Computed values

Crystal & Space group & observed & Functional & Result \\
\hline
Li2GeN2 & P21/c & - & HSE06 & calculated minimum direct energy gap 4.22 eV; calculated fundamental gap including spin–orbit effects 4.20 eV \\
cadmium zinc oxide (Cd$_4$ZnO$_5$) & R3m, no. 160 & Cd0.8Zn0.2O (alloy, Fm-3m): optical gap 2.52 eV (film, Optical gap) & r2SCANh & calculated minimum direct energy gap 0.83 eV; ρ 6.49 g cm⁻³; energy above the lowest-energy combination of other phases 110 meV/atom \\